DFT results

According to HSEsol, Teᵢ× in triclinic Hf₃Sn₂Se₅Te₅ in P1 (30-atom cell) has a density of states within about 0.4 eV of the Fermi level of 0.213 states/eV per atom.
At the AM05 level, rock-salt zirconium mononitride in Fm-3m shows a volume of 11.8 Å³/atom. Experimentally, ZrN (Fm-3m) has a volume of 11.99 Å³/atom (diffraction).